Simulation summary

Cs3NaCl4 (Pm-3m, no. 221)
functional: LDA
Hill-averaged shear modulus GH: 8.03 GPa
VRH Young's modulus: 21.28 GPa
maximum zone-centre phonon frequency ω_max of the modelled cell: 148.2 cm^-1
Poisson's ratio from the Hill-averaged bulk and shear moduli: 0.325
longitudinal sound velocity vl (polycrystalline): 3.062 km s⁻¹
polycrystalline shear wave velocity: 1.559 km s⁻¹

rhombohedral Al4C3, ε_[0001] = +2.25%, uniaxial
functional: PET-OMat-S (machine-learned potential)
elastic strain energy: 5.866 meV/atom
uniaxial stress (+ tensile, − compressive): 7.047 GPa

WGeSi (P4/nmm, no. 129)
functional: PBEsol
elastic stiffness constant C33: 441.1 GPa
elastic stiffness constant C44: 182.1 GPa
isotropically averaged Drude plasma energy: 2.779 eV
unscreened plasma energy in the basal plane: 2.582 eV
Drude ħω_p (c-axis component): 3.136 eV
direction-averaged ρλ: 42.51 10⁻¹⁶ Ω m²

ZrTi2HfN4 (P4mm, no. 99)
functional: MACE-MPA-0 (machine-learned potential)
ΔEf: -1.74 eV per atom

Ba2NBr (R-3m, no. 166), at the lattice parameters of Ba2NCl
functional: HSE06@PBE
calculated band gap: 1.85 eV

CuAlTe2 (I-42d, no. 122)
functional: PET-OMAD-S (machine-learned potential)
bulk modulus B0: 56 GPa

YAg (Pm-3m)
functional: PBEsol
bulk modulus B0: 75 GPa
experiment: bulk modulus 70.1 GPa (single crystal, from measured single-crystal elastic constants)

CaNi2Si2 (I4/mmm, no. 139), at the lattice parameters of LaNi2Si2
functional: PBEsol
average distance from each atom to its closest neighbor: 2.483 angstrom
Ca-site bond length averaged over the 18 nearest neighbours: 3.187 angstrom

CsRbCl2 (P4/mmm, no. 123)
functional: PBEsol
polycrystalline shear wave velocity: 1.530 km s⁻¹
Debye temperature from elastic constants: 150.8 K

beta-AgI
functional: r2SCAN
average volume per atom: 35.5 Å³ per atom
experiment: volume 34.03 Å³/atom (diffraction)

Zr2As2S (P-3m1, no. 164)
functional: WC
average electron effective mass: 0.48 m_e

Al2PAs (P-4m2, no. 115), (001) in-plane biaxial strain of -1%
functional: GFN1-xTB (tight binding)
elastic strain energy: 1.296 meV/atom
half-trace of the in-plane stress tensor (compression negative): -0.984 GPa

SiGe (P-3m1, no. 164), +3% biaxial (0001) strain at constant perpendicular cell length
functional: HSE06
calculated band gap: 0.28 eV
experiment: Si0.5Ge0.5 (alloy, amorphous): optical gap 1.45 eV (film, hydrogenated a-Si,Ge:H, about 50 at.% Ge, glow discharge, Tauc plot)

MgZn2O3 (I-4m2, no. 119)
functional: rigid-ion Morse (force field)
average volume per atom: 11.8 Å³ per atom

NaAu (Fd-3m, no. 227)
functional: r2SCAN
density of states within about 0.2 eV of the Fermi energy: 0.310 states/eV per atom
mean Fermi velocity ⟨vF⟩: 7.277 10⁵ m/s
isotropically averaged Drude plasma energy: 5.205 eV
direction-averaged ρλ: 16.16 10⁻¹⁶ Ω m²

BaSn (Cmcm, no. 63)
functional: PET-OMAD-S (machine-learned potential)
ΔEf: -0.73 eV per atom

D022 TiAl3, ε_[110] = -2%, uniaxial
functional: PBEsol
density of states within about 0.2 eV of the Fermi energy: 0.410 states/eV per atom
mean Fermi velocity ⟨vF⟩: 4.811 10⁵ m/s
isotropically averaged Drude plasma energy: 4.349 eV
direction-averaged ρλ: 14.17 10⁻¹⁶ Ω m²
elastic strain energy: 5.606 meV/atom
uniaxial stress (+ tensile, − compressive): -5.907 GPa

CdZn3O4 (P-43m, no. 215)
functional: SevenNet-l3i5 (machine-learned potential)
bulk modulus B0: 122 GPa

TiHfC2 (P4/mmm, no. 123)
functional: PET-OMAD-S (machine-learned potential)
ΔEf: -0.90 eV per atom

B2PSb (P-4m2, no. 115), under an applied pressure of 4 GPa
functional: rSCAN
harmonic mean of the directional hole effective masses: 0.229 m_e

ε-TaN (P-62m, no. 189), +4.5% [11-20]/[1-100] shear strain
functional: r2SCAN
electron-phonon coupling strength λ: 0.119
electron mean free path at 300 K: 32.44 nm

rocksalt PbTe, (001) in-plane biaxial strain of +2.25%
functional: PBEsol
average volume per atom: 34.9 Å³ per atom
experiment: unstrained PbTe (Fm-3m): volume 33.60 Å³/atom (diffraction)

Y2ZnHg (Fm-3m, no. 225)
functional: LDA
average volume per atom: 22.5 Å³ per atom

rocksalt ScSb, +1% biaxial (110) strain at constant perpendicular cell length
functional: PBE
density of states within about 0.2 eV of the Fermi energy: 0.181 states/eV per atom
mean Fermi velocity ⟨vF⟩: 6.438 10⁵ m/s
elastic strain energy: 2.079 meV/atom
half-trace of the in-plane stress tensor (compression negative): 1.491 GPa

NaCl-type LiBr
functional: HSE06
calculated Eg (direct): 6.254 eV
experiment: band gap 7.9 eV

K2PtBr4 (P4/mmm, no. 123), (001) in-plane biaxial strain of -1%
functional: PBEsol
remark: doubtful
harmonic mean of the directional hole effective masses: 3.238 m_e

CaPd2P2 (Fmmm)
functional: PBEsol
average volume per atom: 16.3 Å³ per atom

Mg3Bi2 (P-3m1), on the lattice of Mg3Sb2
functional: PET-OMAD-S (machine-learned potential)
Hill-averaged shear modulus GH: 20.09 GPa
VRH Young's modulus: 53.54 GPa
elastic stiffness constant C11: 79.74 GPa
elastic stiffness constant C12: 49.22 GPa
elastic stiffness constant C13: 34.87 GPa
elastic stiffness constant C33: 82.10 GPa
experiment: unstrained Mg3Bi2 (P-3m1): shear modulus 13.4 GPa (resonant ultrasound spectroscopy), Young's modulus 36 GPa (by resonant ultrasound spectroscopy)

CuAu-ordered Ga2PAs
functional: PBE0@PBE
calculated band gap: 2.49 eV
experiment: Ga2PAs (alloy, F-43m): band gap 2.0 eV (300 K)

TaWNb2 (Fm-3m, no. 225)
functional: PBEsol
ΔEf: -0.02 eV per atom

wurtzite BeTe
functional: PBEsol
crystallographic density Dx: 5.137 g cm⁻³
average distance from each atom to its closest neighbor: 2.427 angstrom
lattice parameter a: 3.953 angstrom
c-axis lattice parameter: 6.528 angstrom
Be-site bond length averaged over the 4 nearest neighbours: 2.430 angstrom
experiment: BeTe (zincblende, F-43m): density 5.09 g/cm³ (calculated density)

SiGeO4 (I41md)
functional: PBEsol
average volume per atom: 8.6 Å³ per atom